Simulation summary

PBEsol run on Rb₂SCl₃I₃ in R3m finished: volume per atom = 33.4 A^3/atom
MEAM (force field) run on Co₆Pd in C2/m, biaxially strained by -2.4% in the (001) plane finished: volume per atom = 11.5 A^3/atom
PBEsol run on LaZn in Pm3̄m finished: volume per atom = 25.1 A^3/atom [observed: volume 26.37 Å³/atom (diffraction)]
PBE run on PbSiGe2 in P3m1, -1.5% biaxial strain in the (0001) plane finished: volume per atom = 26.5 A^3/atom
PW91 run on Sn3SiO8 in Cmmm, +1% uniaxial strain along [001] finished: volume per atom = 11.7 A^3/atom
PBEsol run on magnetite (Fe3O4) in Fd-3m finished: volume per atom = 10.1 A^3/atom [observed: volume 10.51 Å³/atom (14 K, diffraction)]
PET-OMAD-S (machine-learned potential) run on Ba2AuSbS4 in Pmmm finished: volume per atom = 28.0 A^3/atom
r2SCAN run on ordered SnSe₀.₅Te₀.₅ in R3̄m finished: volume per atom = 29.5 A^3/atom
PBEsol run on Bi₂RuVO₆ in P4/mmm finished: volume per atom = 11.8 A^3/atom
GFN1-xTB (tight binding) run on anatase (titanium(IV) oxide), -1% strain applied along the [110] axis finished: volume per atom = 10.2 A^3/atom [observed: unstrained TiO2 (I41/amd): volume 11.36 Å³/atom (diffraction)]
PBE run on ordered Mg₀.₅Zn₀.₅Ga₂O₄ in F4̄3m, biaxially strained by -1.2% in the (110) plane finished: volume per atom = 10.7 A^3/atom
GFN1-xTB (tight binding) run on ordered In₀.₅Ga₀.₅As₀.₇₅Sb₀.₂₅ in R3m finished: volume per atom = 26.6 A^3/atom